Calculated properties

(112̄0)-oriented VNbN₂ surface [P3m1], 6.2 Å thick film / GGA-PBE / mean nearest-neighbor separation 1.898 Å / distance between the top and bottom atomic planes of the slab 4.897 Å / minimum interatomic distance 1.796 Å
hcp Co [P63/mmc], (0001) surface, 15.8 Å film / GGA-PBE / mean density of states in a window of roughly ±0.2 eV centred on EF 0.825 states/eV per atom / spin polarisation in the vicinity of the Fermi level -63.91 % / highest spin moment of any atom 1.795 Bohr magnetons
yttrium niobate (YNbO₄) [P2/c] / r²SCAN (remark: doubtful: it includes the strain energy of another functional's geometry) / E_f -3.40 eV/atom
tin carbide (SnC) [P3m1], nitrogen replacing carbon (site 1 of 3), on 1 of 12 sublattice sites / r²SCAN / energy of substitution 0.06 eV
GeBi₂Te₄ [R3̄m], neutral bismuth antisite on the tellurium site (3-fold site), 28 atoms per supercell, pure elements as reference / rVV10 / defect formation energy 0.69 eV
ScSb₃Te₆, free-standing 2D crystal / r2SCAN+rVV10 / electron affinity (EA) 4.48 eV
(0001)-oriented corundum-type gallium(III) oxide surface, 9.1 Å thick film / revTPSS / electron affinity (EA) 4.14 eV [experimental value: Ga2O3 (C2/m): electron affinity = 4 eV]
RbO₃Cl [R3m], neutral oxygen vacancy, 35 atoms per supercell, pure elements as reference / GGA-PBE / defect formation energy 1.02 eV
Si5C [Imm2], neutral C interstitial, 30-atom cell / GFN1-xTB (tight binding) / mean density of states in a window of roughly ±0.4 eV centred on EF 0.176 states/eV per atom
(100)-oriented ε-dititanium nitride surface [P4₂/mnm], 4.9 Å thick film / PET-OMAD-S (machine-learned potential) / surface energy 2.41 J m-2
In3GaN3As [P3m1], (11-20) surface, 7.1 Å film / HSE / ionization potential 4.60 eV
(112̄0)-oriented ferroelectric lithium niobate surface [R3c], 10.3 Å thick film / r²SCAN / ionization potential 7.31 eV
Mg₂CdZnO₄ [Pm], at a (001) biaxial strain of -1%, indices referred to the ordered structure's axes / GGA-PBEsol / calculated max. energy gap near EF 1.165 eV / calculated HOMO-LUMO gap 1.165 eV
AlIn5As6 [Cm], (010) surface, 12.7 Å film / GGA-PBE / electron affinity (EA) 4.13 eV
SrCo₂As₂ [I4/mmm] / GGA-PBE / E_f -0.59 eV/atom
InGaSeTe [R3m], free-standing 2D crystal, 3-layer stack / PBE+D3 (remark: doubtful) / ionization potential 4.45 eV
InAl₄As₄Sb [Imm2], silicon replacing aluminum (site 2 of 4), on 1 of 12 sublattice sites / GGA-PBEsol (remark: doubtful: it includes the strain energy of another functional's geometry) / energy of substitution 1.58 eV
(110)-oriented zincblende cadmium telluride surface [F4̄3m], 16.1 Å thick film / GGA-PBEsol / calculated min. direct gap 1.137 eV [experimental value: bulk CdTe (cubic, F-43m): band gap = 1.44 eV (direct)]
Al₂InGaTe₃Se [Immm] / SevenNet-l3i5 (machine-learned potential) / GH 25.49 GPa / Young's modulus (Voigt–Reuss–Hill average) 63.42 GPa / maximum phonon frequency at Γ (simulation cell) 156.0 cm^-1 / νH 0.244 / speed of sound (longitudinal, polycrystalline) 3.649 km s⁻¹ / isotropic aggregate VS 2.123 km s⁻¹
Cu₆PAs [P4/mmm], neutral arsenic antisite on the copper site (next to 4 As and 8 Cu), 32 atoms per supercell, pure elements as reference / MACE-MPA-0 (machine-learned potential) / defect formation energy 1.07 eV
diamond-cubic germanium [Fd3̄m], neutral vacancy, 32 atoms per supercell, pure elements as reference / GFN1-xTB (tight binding) / defect formation energy 1.14 eV [experimental value: Ge (Fd-3m): vacancy formation energy = 192.9 kJ/mol]
Ge2C3 [R3m] / SevenNet-l3i5 (machine-learned potential) (remark: doubtful: it includes the strain energy of another functional's geometry) / E_f 0.85 eV/atom
Cr₃AlO₄Cl₄, neutral oxygen vacancy (next to 4 Cr) in a sheet, 24-atom simulation cell / HSE (remark: doubtful) / ionization potential 6.42 eV
chromium(III) oxide (Cr₂O₃) [R3̄c], zinc replacing chromium, on 1 of 16 sublattice sites / GGA-PBEsol / energy of substitution 1.81 eV
(010)-oriented monoclinic lithium zirconate surface, 4.5 Å thick film / BLYP / calculated min. direct gap 1.712 eV [experimental value: bulk Li2ZrO3 (C2/c): smallest direct gap = 5.5 eV (powder, UV-vis diffuse reflectance)]
Mo₂S₃Se [Pm], free-standing 2D crystal, 2-layer stack / HSE06@PBE (remark: doubtful) / ionization potential 5.90 eV
Ba₃Ti₂O₇ [Fmm2], hydrogen replacing oxygen (site 3 of 3), on 1 of 14 sublattice sites / r2SCAN0 / calculated HOMO-LUMO gap 0.000 eV
(100)-oriented rutile vanadium dioxide surface [P4₂/mnm], 11.3 Å thick film / HSE / calculated band-gap energy 0.00 eV [experimental value: bulk VO2 (monoclinic, P21/c): optical gap = 0.62 eV (semiconducting phase, just below the 340 K transition, optical measurements)]
(110)-oriented NaCl-type lanthanum monotelluride surface, 13.6 Å thick film / r²SCAN / calculated band-gap energy 0.00 eV [experimental value: bulk LaTe (NaCl type, Fm-3m): band gap = 0 eV (a metal, no gap)]
titanium disulfide (TiS₂) [P6₃/mmc], free-standing 2D crystal, 2-layer stack / HSE / calculated band-gap energy 1.32 eV [experimental value: TiS2 (P-3m1): band gap = 1.0 eV (film, 1 layer, ARPES)]
Ga₄AlP₅ [Imm2] / r²SCAN / calculated max. energy gap near EF 1.944 eV / calculated HOMO-LUMO gap 1.944 eV
GeSiN₂O [Cm], neutral nitrogen vacancy (next to 1 Ge and 2 Si), 30 atoms per supercell, pure elements as reference / GGA-PBE (remark: doubtful: it includes the strain energy of another functional's geometry) / defect formation energy 4.08 eV